Computed values

celestine (SrSO4) in Pnma by r2SCANh → cell parameter a 8.339 Å, lattice parameter b 5.348 Å, c lattice constant 6.869 Å [experimental value: a = 8.377, b = 5.35, c = 6.873 Å (diffraction, on the paper's own axes)]
rhombohedral Bi2Se3 in R-3m by r2SCAN0 → cell parameter a 4.141 Å, c lattice constant 30.142 Å [experimental value: a = 4.14 Å]
ErAu in Pm-3m by vdW-DF3-opt2 → cell parameter a 3.529 Å [experimental value: a = 3.535 Å (CsCl type, 298 K)]
LiBaB$_{9}$O$_{15}$ in R-3c by r2SCAN+D4 → cell parameter a 10.985 Å, c lattice constant 17.016 Å [experimental value: a = 10.982, c = 17.067 Å (diffraction)]
Ni2VGa in Fm-3m by revPBE → cell parameter a 5.839 Å [experimental value: a = 5.806 Å (diffraction)]
Cu2ZnSnS4 in I-4 by PBE+D3 → cell parameter a 5.393 Å, c lattice constant 10.790 Å [experimental value: a = 5.419, c = 10.854 Å (powder, stoichiometric, cooled at 1 K/h)]
Ni2MnIn in Fm-3m by LAK → cell parameter a 6.160 Å [experimental value: a = 6.067 Å (L2_1 Heusler, cubic, 293 K, X-ray diffraction)]
BiO(IO3) in Pca21 by vdW-DF-cx → cell parameter a 5.615 Å, lattice parameter b 11.001 Å, c lattice constant 5.694 Å [experimental value: a = 5.658, b = 11.039, c = 5.748 Å (296 K, diffraction, on the paper's own axes)]
double perovskite Ba₂CoWO₆ by DFT (PBE) → cell parameter a 8.154 Å [experimental value: a = 8.103 Å (diffraction)]
L12 Cu$_{3}$Au in Pm-3m by DFT (PBEsol) → cell parameter a 3.713 Å [experimental value: a = 3.75 Å (L1_2)]
α-MnMoO$_{4}$ in C2/m by r2SCAN+D4 → cell parameter a 10.448 Å, lattice parameter b 9.438 Å, c lattice constant 7.123 Å, lattice parameter β 106.88 degrees [experimental value: a = 10.469, b = 9.516, c = 7.143 Å (single crystal, single-crystal X-ray diffraction, on the paper's own axes)]
α-CaH$_{2}$ by r2SCAN meta-GGA → cell parameter a 5.882 Å, lattice parameter b 3.554 Å [experimental value: a = 5.995, b = 3.598, c = 6.806 Å (293 K, diffraction, on the paper's own axes)]
AuBe5-type ZrNi$_{5}$ in F-43m by MS2 → cell parameter a 6.634 Å [experimental value: a = 6.707 Å (AuBe5 type, powder)]
ZrSiS in P4/nmm by LAK → cell parameter a 3.573 Å, c lattice constant 8.263 Å [experimental value: a = 3.546, c = 8.055 Å (tetragonal layered)]
Cs$_{2}$Ag$_{2}$TiS$_{4}$ in P4$_{2}$/mcm by DFT (PBEsol) → cell parameter a 5.933 Å, c lattice constant 13.601 Å [experimental value: a = 6.024, c = 13.566 Å (153 K, X-ray diffraction)]
CaTi2O4-type MgCr$_{2}$O$_{4}$ by vdW-DF2 → cell parameter a 2.903 Å, lattice parameter b 9.710 Å, c lattice constant 9.914 Å [experimental value: a = 2.851, b = 9.489, c = 9.679 Å (powder, X-ray diffraction, on the paper's own axes)]